Computed values

BaScPt2Bi2 (P3m1) by r2SCAN+rVV10 → ΔEf -0.92 eV per atom
LaRh2Sb2 (P4/nmm, tetragonal) by r²SCAN → ΔEf -0.94 eV per atom
Cs2SnCl4 (I4/mmm, tetragonal) by r2SCAN+rVV10 → ΔEf -1.87 eV per atom
ordered Cs0.5K0.5LaO2 (C2/m, monoclinic) by GGA-PBEsol → ΔEf -2.64 eV per atom
Na9Ga25N25 (P3m1) by r²SCAN → ΔEf -0.52 eV per atom
Y2Tl3O2 (P4/nmm, tetragonal) by r2SCAN+rVV10 → ΔEf -1.97 eV per atom
CaPt (Cmcm), no spin by r²SCAN → ΔEf -0.94 eV per atom
LiH (P42/mnm) by r²SCAN → ΔEf -0.43 eV per atom; vs experiment: LiH (Fm-3m): formation enthalpy = -90.5 kJ/mol (powder, tabulated standard enthalpy of formation)
α-ThSi2-type LaGe2 (I41/amd) by r2SCAN+rVV10 → ΔEf -0.77 eV per atom
Zr6TcPb2 (P-62m, hexagonal) by r²SCAN → ΔEf -0.30 eV per atom
CsUO3I (Cmcm, orthorhombic) by r²SCAN → ΔEf -2.76 eV per atom
LiSrSb (Pnma, orthorhombic) by HSE06+D3 → ΔEf -1.17 eV per atom